[DFT (PBEsol)] Ir2B3 in No. 194: K_0 = 307 GPa
[HSE06 hybrid DFT] NbRh7 in No. 225: calculated VBM–CBM gap = 0.00 eV
[DFT-LDA] CuInSiS4 in No. 82, (001)-plane biaxial strain: -1%: calculated minimum direct band gap = 1.447 eV
[optB88-vdW] TaSe2 in R-3m: DOS near E_F (about ±0.2 eV) = 0.586 states/eV per atom, average Fermi velocity = 4.574 10⁵ m/s
[DFT (PBEsol)] NbP in No. 160: mean atomic volume = 15.7 Å3/atom
[PET-OMat-S (machine-learned potential)] In5PAs2Sb2 in Imm2: formation enthalpy = -0.17 eV per atom
[DFT-LDA] LaHTeSe in Pm: CBM effective mass = 1.03 m0
[PET-OMat-S (machine-learned potential)] PdGaIn4 in No. 123: elastic constant C44 = 26.00 GPa, Hill-averaged Poisson ratio = 0.310, longitudinal sound speed in the polycrystalline material = 3.389 km s⁻¹, v_t (polycrystal) = 1.777 km s⁻¹, elastic Debye temperature θ_D = 204.3 K
[r2SCAN meta-GGA] CuHg2GaSe4 in No. 82: softest optical mode frequency at q = 0 (negative if unstable) = 28.71 1/cm
[r2SCAN meta-GGA] ZrNbMo4 in P-3m1: mean atomic volume = 16.8 Å3/atom
[DFT (PBEsol)] Na2HgCl4 in No. 65: K_0 = 17 GPa
[PBEsol+D3] K3Na6As2P in Immm, +3% biaxial strain in the (010) plane: calculated VBM–CBM gap = 0.39 eV
[rVV10] SnGe3S8 in No. 12 (remark: without LO-TO splitting): highest phonon wavenumber at q = 0 (without LO–TO splitting) = 366 1/cm
[HSE06 hybrid DFT] SnSe2O6 in P21/c, +1.2% biaxial strain in the (100) plane: lattice constant a = 4.860 Å, b-axis lattice constant = 8.682 Å, c = 7.277 Å, density = 4.405 g cm⁻³, mean nearest-neighbour distance = 1.733 Å, shortest bond length from O to its first coordination sphere = 1.687 Å; vs experiment: SnSe2O6 (P21/c): a = 4.784, b = 8.529, c = 6.943 Å (single crystal, single-crystal X-ray diffraction, on the paper's own axes); unstrained SnSe2O6 (β, monoclinic, P21/c): density = 4.68 g/cm³ (single crystal, calculated from X-ray cell)
[r2SCAN meta-GGA] Na2CdSnS4 in No. 82: softest optical mode frequency at q = 0 (negative if unstable) = 73.08 1/cm, ⟨ε_∞⟩ = 4.150, directionally averaged long-wavelength refractive index = 2.037, signed birefringence (n_ε − n_ω) = 0.033
[r2SCAN meta-GGA] Hf2ZrSeS5 in Cm: mean S–neighbor distance (3 nearest neighbors) = 2.547 Å, mean Se–neighbor distance (3 nearest neighbors) = 2.670 Å
[DFT-LDA] GeSe in No. 166: mean atomic volume = 22.3 Å3/atom; vs experiment: GeSe (Pnma): volume = 22.91 Å³/atom (diffraction)
[DFT (PBEsol)] NiCu2Sn2 in No. 187: softest optical mode frequency at q = 0 (negative if unstable) = 87.23 1/cm
[r2SCAN meta-GGA] half-Heusler HfPdSn: softest optical mode frequency at q = 0 (negative if unstable) = 151.1 1/cm
[HSE06+D3(BJ)] TeAsI in No. 11: mean atomic volume = 30.4 Å3/atom
[r2SCAN0] BaSiN2 in Cmce: calculated minimum direct band gap = 5.333 eV; vs experiment: band gap = 4.1 eV (powder, diffuse reflectance)
[DFT-LDA] TiAs2S6 in No. 146, (0001)-plane biaxial strain: +0.75%: calculated VBM–CBM gap = 1.26 eV
[HSE06 hybrid DFT] FrCdCl3 in No. 221: calculated VBM–CBM gap = 3.06 eV
[optB88-vdW] InRuAs in No. 189: mean atomic volume = 18.2 Å3/atom
[DFT (PBEsol)] delta-WN, +0.75% shear, axes [0001] and [1-100]: DOS near E_F (about ±0.2 eV) = 0.492 states/eV per atom, average Fermi velocity = 7.340 10⁵ m/s, E_strained − E_unstrained = 0.215 meV atom⁻¹, shear stress component = 0.920 GPa
[PBEsol+DMFT] Ba2CrNbSO5 in No. 107 (remark: not the ground state): calculated VBM–CBM gap = 1.88 eV
[MACE-MPA-0 (machine-learned potential)] BaAgZn2Ga in No. 44, external pressure of 2 GPa (remark: without LO-TO splitting): highest phonon wavenumber at q = 0 (without LO–TO splitting) = 156 1/cm
[r2SCAN meta-GGA] Ba4SeTe3 in No. 65, (001)-plane biaxial strain: +0.8%: calculated VBM–CBM gap = 2.00 eV
[MS2] MgSc2In in Pmmm (remark: doubtful): average Fermi velocity = 2.471 10⁵ m/s
[HSE06 hybrid DFT] Hg2Mn2S3Te in No. 6: mean atomic volume = 26.3 Å3/atom
[r2SCAN meta-GGA] Mg5ZnSe2Te4 in No. 156: CBM effective mass = 0.18 m0
[rVV10] ScSb3Se2Te4 in Pm (remark: doubtful): harmonic mean of the directional hole effective masses = 0.188 m0